Calculated properties

DFT (r2SCAN) gives Rb3CuTiO4 (C2/m, no. 12) a theoretical band gap of 2.34 eV. hybrid DFT (HSE06) predicts that PbPO3F (P3_1, no. 144) has a theoretical band gap of 5.89 eV. In the lab, WMoS4 (alloy, P63/mmc) shows a band gap of 1.4 eV (photoluminescence at ambient conditions). GW (G0W0 from r2SCAN) predicts that WMoS4 (P-6m2) has a theoretical band gap of 1.36 eV. In experiments on MgSb2O6 (P42/mnm), the optical gap is 4.3 eV (powder, optical). DFT (PBE) predicts that magnesium antimonate (P-31m, no. 162) has a theoretical band gap of 2.09 eV. DFT (r2SCAN) gives RaPbF6 (R-3) a theoretical band gap of 4.07 eV. hybrid DFT (HSE06) gives LiCuBr2 (I-42d) a theoretical band gap of 3.49 eV. hybrid DFT (HSE06) predicts that NiSc6Cl10 (P-1, no. 2) has a theoretical band gap of 1.04 eV. hybrid DFT (HSE06) predicts that Ba5CaC12O12N12 (R32, no. 155) has a theoretical band gap of 5.84 eV. Experiment gives Al2O3 (α, R-3c) a band gap of 8.8 eV (direct). DD-r2SCANH gives Al2O3 (Pna21) a theoretical band gap of 9.08 eV. hybrid DFT (HSE06) gives RbAg2Sc3Te6 (C2/m) a theoretical band gap of 0.96 eV. DD-RSH-CAM with spin-orbit coupling predicts that KCaICl2 (Cmcm, no. 63) has a theoretical band gap of 6.35 eV. hybrid DFT (HSE06) predicts that PdGeS (Pca2_1, no. 29) has a theoretical band gap of 0.51 eV. r2SCAN+rVV10 gives RuRhSb2 (Pmc2_1, no. 26) a theoretical band gap of 0.00 eV. hybrid DFT (HSE06) gives Y2O2IBr (P4mm, no. 99) a theoretical band gap of 4.54 eV. hybrid DFT (HSE06) gives cesium bromate (R3m, no. 160) a theoretical band gap of 5.93 eV. hybrid DFT (HSE06) gives TlPaO4 (R-3m) a theoretical band gap of 2.84 eV.